First-principles data

We ran r2SCAN meta-GGA on orthorhombic intermetallic Er$_2$Co$_2$Pb (space group Cmmm, No. 65) and found that its mean atomic volume is 20.7 A^3/atom. We ran DFT (PBE) on Th3CN2 (space group Immm) and found that its mean atomic volume is 18.0 A^3/atom. When EuS (Fm-3m) is measured, the volume is 26.58 Å³/atom (diffraction). We ran r2SCAN meta-GGA on rock-salt europium sulfide (space group Fm$\bar{3}$m, No. 225) and found that its mean atomic volume is 25.3 A^3/atom. We ran r2SCAN meta-GGA on rhombohedral AlSiS$_3$ (space group R$\bar{3}$, No. 148) and found that its mean atomic volume is 20.1 A^3/atom. We ran r2SCAN meta-GGA on rhombohedral Pr$_3$ZnPO$_4$ (space group R$\bar{3}$m, No. 166) and found that its mean atomic volume is 17.3 A^3/atom. In the lab, YSeF (Pnma) shows a volume of 21.28 Å³/atom (diffraction). We ran HSE06+D3 on orthorhombic yttrium fluoroselenide (space group Pmmn, No. 59) and found that its mean atomic volume is 23.0 A^3/atom. When cubic radium strontium oxide (RaSrO$_2$) (space group Fd$\bar{3}$m, No. 227) is calculated with r2SCAN meta-GGA, the mean atomic volume is 20.2 A^3/atom. When tetragonal intermetallic La$_2$Bi (space group I4/mmm, No. 139) is calculated with DFT (PBE), the mean atomic volume is 34.5 A^3/atom. When rhombohedral Sn$_2$Bi$_4$TeSe (space group R3m, No. 160) is calculated with rev-vdW-DF2, the mean atomic volume is 33.2 A^3/atom. When Sr2TiSiO6 (space group Fm-3m) is calculated with r2SCAN meta-GGA, the mean atomic volume is 10.8 A^3/atom. In experiments on Cs3MgH5 (I4/mcm), the volume is 24.90 Å³/atom (diffraction). We ran r2SCAN meta-GGA on tetragonal cesium magnesium hydride (Cs$_3$MgH$_5$) (space group P4/mmm, No. 123) and found that its mean atomic volume is 22.4 A^3/atom. Experiment gives NiAs (P63/mmc) a volume of 14.07 Å³/atom (diffraction). When tetragonal nickel arsenide (space group I4/mmm, No. 139) is calculated with r2SCAN meta-GGA, the mean atomic volume is 18.1 A^3/atom. When CaFeIrSi2 (space group I-4m2) (no spin) is calculated with r2SCAN meta-GGA, the mean atomic volume is 16.0 A^3/atom. We ran HSE06+D3 on tetragonal copper titanium sulfide (Cu$_4$TiS$_4$) (space group I$\bar{4}$2m, No. 121) and found that its mean atomic volume is 16.7 A^3/atom. We ran HSE06+D3 on tetragonal InGaTeO$_6$ (space group P4$_2$nm, No. 102) and found that its mean atomic volume is 11.1 A^3/atom. When Tm2Ni4InAl (space group Pmm2) is calculated with DFT (PBEsol), the mean atomic volume is 16.1 A^3/atom. When orthorhombic thallium(III) chloride (space group Cmcm, No. 63) is calculated with r2SCAN+rVV10, the mean atomic volume is 25.5 A^3/atom. Experiment gives GaN (P63mc) a volume of 11.52 Å³/atom (diffraction). We ran HSE06 hybrid DFT on wurtzite gallium nitride and found that its mean atomic volume is 11.4 A^3/atom. When SrLu11Ir12 (space group Cmmm) is calculated with r2SCAN meta-GGA, the mean atomic volume is 18.9 A^3/atom. When cubic intermetallic Th$_3$Sn (space group Pm$\bar{3}$m, No. 221) is calculated with DFT (PBE), the mean atomic volume is 30.2 A^3/atom. We ran HSE06+D3 on tetragonal LiPbOBr (space group P4/nmm, No. 129) and found that its mean atomic volume is 20.6 A^3/atom. When cubic rhodium gallium germanide (Rh$_3$Ga$_2$Ge$_5$) (space group I$\bar{4}$3m, No. 217) is calculated with r2SCAN meta-GGA, the mean atomic volume is 16.3 A^3/atom. Experimentally, LiYF4 (I41/a) has a volume of 11.93 Å³/atom (diffraction). When tetragonal YLF (space group I4$_1$/a, No. 88) is calculated with r2SCAN meta-GGA, the mean atomic volume is 11.9 A^3/atom. In the lab, CaAu2Si2 (I4/mmm) shows a volume of 18.70 Å³/atom (diffraction). When CaAu2Si2 (space group I4/mmm) is calculated with r2SCAN meta-GGA, the mean atomic volume is 18.9 A^3/atom. We ran r2SCAN meta-GGA on Hf2TiSe2S4 (space group R-3m) and found that its mean atomic volume is 23.7 A^3/atom. We ran r2SCAN meta-GGA on orthorhombic In₂CrSiO₈ (space group Amm2) and found that its mean atomic volume is 12.9 A^3/atom. Experimentally, UMoO6 (P21/c) has a volume of 16.21 Å³/atom (diffraction). When UMoO6 (space group P21/m) is calculated with r2SCAN+rVV10, the mean atomic volume is 12.8 A^3/atom. When rhombohedral strontium molybdenum nitride (SrMo$_2$N$_3$) (space group R3m, No. 160) is calculated with r2SCAN+rVV10, the mean atomic volume is 11.5 A^3/atom. When delafossite LuAgO$_2$ (space group R$\bar{3}$m, No. 166) is calculated with r2SCAN+rVV10, the mean atomic volume is 15.4 A^3/atom. Experimentally, CaPtGe (Pnma) has a volume of 19.59 Å³/atom (diffraction). When CaPtGe (space group Pnma) is calculated with r2SCAN meta-GGA, the mean atomic volume is 19.6 A^3/atom. When tetragonal cadmium beryllium selenide (CdBe$_3$Se$_4$) (space group I$\bar{4}$2m, No. 121) is calculated with r2SCAN+rVV10, the mean atomic volume is 19.5 A^3/atom. We ran r2SCAN+rVV10 on monoclinic CsSiN$_2$H (space group C2/c, No. 15) and found that its mean atomic volume is 15.2 A^3/atom.